We ran HSE06 on tetragonal Li2PbSnS2Se2 (P-421m) and found that its ρ is 4.601 g/cc, its average nearest-neighbor distance is 2.536 Å, its lattice parameter a is 6.574 Å and its c-axis lattice parameter is 9.382 Å. When LiZrNiIn (P4222) is calculated with HISS+SOC, the D(E) averaged from about 0.4 eV below to about 0.4 eV above E_F is 0.313 states/eV per atom. In the lab, unstrained InSb (F-43m) shows a volume of 34.12 Å³/atom (diffraction). We ran PET-MAD-S 1.6 (machine-learned potential) on zinc-blende InSb (F-43m) (-0.8% biaxial strain in the (110) plane) and found that its volume per atom is 34.6 Å3/atom. When cubic Pb7SnSe8 (Fm-3m) (-0.5% biaxial strain parallel to (001)) is calculated with r2SCAN, the strain energy E_s is 0.698 meV/atom and the mean in-plane stress (negative in compression) is -0.727 GPa. We ran PBEsol on trigonal KMgBiCl6 (P312) (at 3 GPa) and found that its directionally averaged hole effective mass (harmonic mean) is 2.277 m_e. In experiments on Pt2Si (I4/mmm), the volume is 15.49 Å³/atom (diffraction). We ran r2SCAN on Pt2Si (I4/mmm) and found that its volume per atom is 15.4 Å3/atom. When trigonal FePbTeO6 (P312) is calculated with r2SCAN, the largest on-site spin moment is 1.791 μB. We ran GW (G0W0 from PBEsol) on orthorhombic ordered In0.5Ga0.5S0.5Se0.5 (Pmn21) (-2% biaxial strain parallel to (001)) and found that its computed direct gap E_g,dir is 2.417 eV.